Calculated properties

NaCl-type SnSe / LDA / bulk modulus 61 GPa; vs experimental value: SnSe (GeS-type orthorhombic (Phase I), Pnma): bulk modulus 39.8 GPa (powder, 300 K, EOS fit to synchrotron XRD P-V data)